Q: What does DFT-PBE give for Ba2YCo4O8 in Cmmm, No. 65?
A: The volume is 13.4 Å³/atom.

Q: What does DFT-PBEsol give for HfTi3N4 in Cmmm (+2% biaxial strain in the (001) plane)?
A: The volume is 10.1 Å³/atom.

Q: What does DFT-PBEsol give for manganic oxide in R-3c, No. 167 (antiferromagnetic order between adjacent (10-10) planes)?
A: The volume is 9.8 Å³/atom.
Measurements on Mn2O3 (Ia-3) find a volume of 10.43 Å³/atom (diffraction).

Task: estimate the DFT-r2SCAN result for MgLaLuO4 in I4mm, No. 107 (at a pressure of 12 GPa).
Answer: volume 11.7 Å³/atom

Q: What does DFT-PBEsol give for CoZnSi2As2 in R3m?
A: The volume is 16.0 Å³/atom.

Q: What does DFT-PBE give for IrPdSi2 in Pmn21 (-1.5% biaxial strain in the (001) plane)?
A: The volume is 14.5 Å³/atom.

Q: What does DFT-PBE give for SiGe in Pnma, No. 62 (+1% strain applied along the [010] axis)?
A: The volume is 22.2 Å³/atom.

Task: estimate the Stillinger-Weber (force field) result for HgZn5Se6 in Pm.
Answer: volume 23.6 Å³/atom

Task: estimate the DFT-r2SCAN result for CdMnTe2 in P-3m1.
Answer: volume 26.7 Å³/atom

Task: estimate the DFT-PBE result for Sb2AlAs3 in I-4m2, No. 119.
Answer: volume 29.4 Å³/atom

Q: What does DFT-PBEsol give for CsSbP2O8 in P-3, No. 147 (+0.8% strain applied along the [0001] axis)?
A: The volume is 15.7 Å³/atom.
When unstrained CsSbP2O8 (P-3) is measured, the volume is 15.50 Å³/atom (293 K, diffraction).

Q: What does PET-OMat-S (machine-learned potential) give for BaNb3O6 in R3m, No. 160 (-1% strain applied along the [0001] axis)?
A: The volume is 12.9 Å³/atom.
When unstrained BaNb3O6 (R3m) is measured, the volume is 13.19 Å³/atom (diffraction).